DFT results

At the PBE0 level, wurtzite CdS (space group P63mc) shows a mean atomic volume of 25 Å^3/atom. Experimentally, it has a volume of 25.12 Å³/atom (diffraction). According to HSE06, Cu₂CdSiS₄ (space group Pmn2₁, orthorhombic) (on the r2SCAN structure) has a calculated E_gap of 2.3 eV. Experiment gives it a band gap of 2.45 eV (wurtz-stannite, 300 K, indirect). At the B3LYP level, Gd2CuO4 (space group I4/mmm) (remark: in its own antiferromagnetic order) shows a magnetization M of 0.0 μ_B/atom. According to PBE+U, barringerite (diiron phosphide) (remark: in its own antiferromagnetic order) has a magnetization M of 0.0 μ_B/atom. Experiment gives Fe2P (P-62m) a saturation moment per atom of 0.9567 μB (hexagonal Fe2P type, magnetisation).